At the LDA level, lead rhodium fluoride (PbRhF6) (R-3) shows a net magnetization of 0.12 μ_B/atom.

At the LDA level, AlFe (Pm-3m) shows a net magnetization of 0.32 μ_B/atom.

At the HSE06 level, FeRh4ZnCd2 intermetallic (P4/mmm) (in the FeRh4ZnIn2 lattice) shows a net magnetization of 0.67 μ_B/atom.

At the PBEsol level, uranium rhodium silicide (URh2Si2) (P4/nmm) shows a net magnetization of 0.23 μ_B/atom.

As measured, Fe3Sn2 (R-3m) has a net moment of 1.26 μB/atom (roughly, at 5 K, by magnetometry, on a single crystal). At the r²SCAN level, Fe3Sn2 intermetallic (R-3m) (biaxial ε∥ = +3%, (0001) plane) shows a net magnetization of 1.42 μ_B/atom.

According to PBEsol, manganese rhodium germanide (Mn2Rh3Ge) (P63/mmc) (remark: not the ground state) has a net magnetization of 1.42 μ_B/atom.

At the PBEsol+SOC level, ZrCr4Co intermetallic (P4/mmm) (remark: doubtful) shows a net magnetization of 0.19 μ_B/atom.

According to r2SCAN+D3(BJ), C20H12N4NiS8 (P-1) (at 3 GPa) has a net magnetization of 0.02 μ_B/atom.

When unstrained Fe0.75Pt0.25 (Pm-3m) is measured, the saturation moment per atom is 2.15 μB. According to OFR2, L12 Fe3Pt ((111) plane strained biaxially by +1%, remaining dimensions unchanged) has a net magnetization of 2.18 μ_B/atom.

At the HSE06 level, magnesium manganese nitride (Mg2MnN3) (P-1) (-3% [001] uniaxial strain, lateral dimensions fixed) shows a net magnetization of 0.00 μ_B/atom.

According to HISS, Mn2FePtNi8 intermetallic (Cm) (biaxial ε∥ = -0.8%, (100) plane) has a net magnetization of 1.43 μ_B/atom.

According to PBEsol, HNiOF (R3m) (parallel spins) has a net magnetization of 0.50 μ_B/atom.

According to HSE06, Cu5Co6Ga intermetallic (Cmmm) (remark: doubtful: it relaxed to a cell whose proportions differ from the given one's by over 8%) has a net magnetization of 1.01 μ_B/atom.

According to PBEsol, RuIrCo intermetallic (Pmm2) has a net magnetization of 0.24 μ_B/atom.

According to HSE06, FeIr2Rh intermetallic (I-4m2) has a net magnetization of 0.98 μ_B/atom.

According to HSE06, manganese selenide (Mn2Se3) (R-3) has a net magnetization of 0.00 μ_B/atom.

At the HSE06 level, ZrFeCo4 (F-43m) (-2.4% biaxial strain in the (001) plane) shows a net magnetization of 1.52 μ_B/atom.

At the TM level, CrPd3 intermetallic (I4/mmm) (at 7.5 gigapascals) shows a net magnetization of 0.68 μ_B/atom.

According to r²SCAN, Hf2Ir2Co2InGa (P-4m2) has a net magnetization of 0.25 μ_B/atom.

According to r²SCAN, MnFe14Si (Cmmm) (+0.75% uniaxial strain along [100]) has a net magnetization of 2.25 μ_B/atom.

According to r²SCAN, MnCr6Ga6 intermetallic (Immm) (remark: doubtful) has a net magnetization of 0.37 μ_B/atom.

At the LDA level, OsS2Br12 (C2/m) (at 1.5 gigapascals) shows a net magnetization of 0.13 μ_B/atom.

As measured, BiFeO3 (perovskite) has a saturation moment per atom of 0.01 μB (in a saturating field, 5 K, weak ferromagnetism of canted antiferromagnet, epitaxial film, SQUID magnetometry). At the HISS level, rhombohedral BiFeO3 (R3c) ((11-20) plane strained biaxially by +2%, remaining dimensions unchanged) shows a net magnetization of 0.00 μ_B/atom.

According to PBEsol, manganese iron zirconium germanide (MnFeZrGe2) (I-4m2) (biaxial ε∥ = +3%, (110) plane) has a net magnetization of 0.78 μ_B/atom.

At the MS0 level, Mn6InGa3Al2 (Cm) shows a net magnetization of 1.30 μ_B/atom.

At the HSEsol level, LaCoNb2O7Br (P4/mmm) (biaxial ε∥ = -0.75%, (001) plane) shows a net magnetization of 0.25 μ_B/atom.

In experiments on Fe3Al0.5Si0.5 (alloy, Fm-3m), the saturation moment per atom is 1.18 μB (spontaneous magnetisation at 300 K, vibrating sample magnetometer). At the PBEsol level, iron aluminum silicide (Fe6AlSi) (P-6m2) shows a net magnetization of 1.48 μ_B/atom.

At the BEEF-vdW level, Fe3Pd intermetallic (P2/m) shows a net magnetization of 2.14 μ_B/atom.

At the SOGGA level, hafnium titanium vanadium oxide (Hf2TiVO8) (Imm2) shows a net magnetization of 0.08 μ_B/atom.

At the PBE0 level, barium lanthanum manganese sulfide (BaLa2MnS5) (I4/mcm) (ferromagnetic order) shows a net magnetization of 0.56 μ_B/atom.

According to LDA, neptunium nickel germanide (NpNi2Ge2) (P4/mmm) ([001] axis strained uniaxially by +1%) has a net magnetization of 0.00 μ_B/atom.

At the WC level, TaMnIrNi intermetallic (Pmmm) shows a net magnetization of 0.44 μ_B/atom.